{"formula": "intermetallic LaMgNi4", "sg": "No. 216", "xc": "r²SCAN+rVV10", "density [g/cm³]": 7.54, "energy above competing phases [meV/atom]": -12, "cohesive energy [eV/atom]": 4.51, "states at Fermi level [per eV per atom]": 0.65}
{"formula": "intermetallic NiPtAl2", "sg": "No. 225", "xc": "PBE", "density [g/cm³]": 9.46, "energy above competing phases [meV/atom]": 36, "cohesive energy [eV/atom]": 5.10, "states at Fermi level [per eV per atom]": 0.39}
{"formula": "Si: silicon with 2 B and 1 N added, and 2 Si removed, in charge state −1, structure c48f7f", "xc": "r²SCAN", "energy from the start [eV]": -0.63}
{"formula": "ZrAu2Zn", "sg": "Fm-3m", "case": "(110) surface", "xc": "r²SCAN", "work function [eV]": 4.2}
{"formula": "Cu on Rh(100), at 280 K and 0.001 ML/s", "xc": "VASP (PBE)", "terrace barrier [eV]": 0.561, "descent barrier [eV]": 0.402, "log10 of the islands per cm²": 12.72, "seed left bare at 1 ML [%]": 7.89, "atoms swapped into the seed [%]": 0.0}
{"formula": "UO2F2", "sg": "No. 166", "xc": "HSE06", "computed least direct gap [eV]": 5.00}
{"formula": "nickel palladium oxide (NiPdO4)", "sg": "No. 13", "xc": "HSE06", "computed least direct gap [eV]": 2.62}
{"formula": "intermetallic YNiSn", "sg": "No. 62", "expt.": "volume = 20.30 Å³/atom (diffraction)", "xc": "PBE", "volume [Å³/atom]": 21}
{"formula": "intermetallic FeAl6", "sg": "No. 63", "xc": "r²SCAN", "volume [Å³/atom]": 15}
{"formula": "lead cadmium oxide (Pb2CdO3)", "sg": "No. 147", "case": "(0001)-oriented surface", "xc": "r²SCAN+rVV10", "surface energy [J/m2]": 0.1}
{"formula": "K2NaInBr6", "sg": "P21/c", "xc": "r²SCAN", "net moment [μB/atom]": 0.0}
{"formula": "C40 MoSi2", "expt.": "density = 6.29 g/cm³ (C40, hexagonal, X-ray)", "xc": "LDA", "density [g/cm³]": 6.47, "states at Fermi level [per eV per atom]": 0.02}
{"formula": "intermetallic Y2OsHg", "sg": "No. 225", "xc": "r²SCAN+rVV10", "net moment [μB/atom]": 0.0}
{"formula": "Sc2O2S", "sg": "No. 164", "case": "(01-11)-oriented surface", "xc": "r²SCAN+rVV10", "ionization energy [eV]": 5.5}
{"formula": "intermetallic YGa2", "sg": "No. 191", "xc": "PBE", "net moment [μB/atom]": 0.0}
{"formula": "cesium thallium fluoride (CsTlF2)", "sg": "No. 14", "case": "(10-2)-oriented surface", "xc": "r²SCAN+rVV10", "surface energy [J/m2]": 0.2}